Computed values

[HSE06] RbPSe6 (space group Pca21): calculated energy gap = 2.82 eV
[r2SCANh] Ga2SnGeS6 (space group Fdd2), lattice parameters and atomic positions from r2SCAN+rVV10: calculated energy gap = 2.14 eV
[rVV10] KBO2 (space group R-3c): calculated energy gap = 4.00 eV
[PBE0] omeiite (OsAs2): calculated energy gap = 1.94 eV; vs experiment: optical gap 0.9 eV (300 K, direct)
[r2SCANh] Tl2Cd2(SO4)3 (space group P213): calculated energy gap = 5.85 eV
[r2SCAN+D3] lacunar spinel GaV4Se8 (space group F-43m): calculated energy gap = 0.00 eV; vs experiment: band gap 0.17 eV (cubic lacunar spinel, single crystal, 300 K, infrared reflectivity)
[r2SCANh] CuF (space group F-43m): calculated energy gap = 0.00 eV
[MS2] InSb2S4Cl (space group C2/m): calculated energy gap = 1.80 eV; vs experiment: band gap 1.8 eV (UV-vis diffuse reflectance)
[HSE06] tetragonal Zn3P2: calculated energy gap = 1.15 eV; vs experiment: band gap 1.5 eV (tetragonal, direct)
[HSE06] Bi2Ge3O9 (space group P6_3/m): calculated energy gap = 4.68 eV
[G0W0@r2SCAN] Tm2S3 (space group Ia-3), single point on the r2SCAN geometry (remark: 4f levels left out): calculated energy gap = 3.87 eV; vs experiment: Tm2S3 (cubic): band gap 2.43 eV
[r2SCANh] Ba2YInSe5 (space group Cmc2_1), lattice parameters and atomic positions from r2SCAN+rVV10: calculated energy gap = 2.13 eV; vs experiment: band gap 2.31 eV (powder, diffuse reflectance)
[DD-r2SCANH with spin-orbit coupling] Rb(H2SeO3)(HSeO3) (space group P2_12_12_1), single point on the r2SCAN geometry: calculated energy gap = 7.61 eV; vs experiment: optical gap 4.84 eV (single crystal, 293 K, optical absorption edge)
[r2SCAN, corrected for spin-orbit coupling] tetragonal zircon BiVO4: calculated energy gap = 2.66 eV
[r2SCAN0] K3YF6 (space group P21/c): calculated energy gap = 9.98 eV
[GLLB-SC] KGaSnSe4 (space group I222), on the r2SCAN+rVV10 structure: calculated energy gap = 3.03 eV; vs experiment: KGaSnSe4 (γ, cubic, Pa-3): band gap 2.1 eV
[HSE06+D3] hexagonal La2O3 (space group P-3m1): calculated energy gap = 5.29 eV; vs experiment: band gap 6.0 eV (approximate)
[CAM-B3LYP] cubic Cs2AgBiCl6, lattice parameters and atomic positions from r2SCAN+rVV10: calculated energy gap = 5.44 eV; vs experiment: band gap 2.77 eV (double perovskite)
[revTPSS] In2Te3 (space group Imm2): calculated energy gap = 0.33 eV; vs experiment: In2Te3 (α, F-43m): band gap 1.2 eV (0 K)
[optB88-vdW] alpha-Sn (space group Fd-3m): calculated energy gap = 0.00 eV; vs experiment: band gap 0.0 eV (α (gray tin), zero-gap)
[r2SCANh] Sr5Nb4O15 (space group P-3c1): calculated energy gap = 4.26 eV; vs experiment: band gap 4.04 eV (powder, diffuse reflectance onset)
[QSGW] scheelite-type BaWO4 (space group I4_1/a), single point on the r2SCAN geometry: calculated energy gap = 8.56 eV
[BEEF-vdW] Ge-I: calculated energy gap = 0.00 eV
[G0W0@r2SCAN, plus r2SCAN's shift by spin-orbit coupling] TlAsSe2 (space group P2_1/c), lattice parameters and atomic positions from r2SCAN+rVV10: calculated energy gap = 1.71 eV
[LDA] In4(P2S6)3 (space group P2_1/c): calculated energy gap = 1.50 eV
[LC-ωPBE] MgO (space group Fm-3m), on the r2SCAN structure: calculated energy gap = 12.21 eV; vs experiment: band gap 7.8 eV (rock-salt, approximate)
[RPBE] β-Cs2SO4: calculated energy gap = 4.69 eV
[DD-r2SCANH with spin-orbit coupling] antifluorite K2Se, lattice parameters and atomic positions from r2SCAN+rVV10: calculated energy gap = 4.22 eV
[PBEsol] CeMoO4Cl (space group Pc): calculated energy gap = 0.00 eV
[CAM-B3LYP] SrHI3O9 (space group P2_1/c), single point on the r2SCAN geometry: calculated energy gap = 7.59 eV
[LC-ωPBE] RbCu2VS4 (space group Ama2), on the r2SCAN structure: calculated energy gap = 6.87 eV; vs experiment: band gap 1.45 eV (optical measurement)
[r2SCANh] CdCl2-type CoCl2 (space group R-3m), at the r2SCAN+U+rVV10 geometry: calculated energy gap = 3.40 eV; vs experiment: optical gap 3.35 eV (single crystal, charge-transfer absorption edge)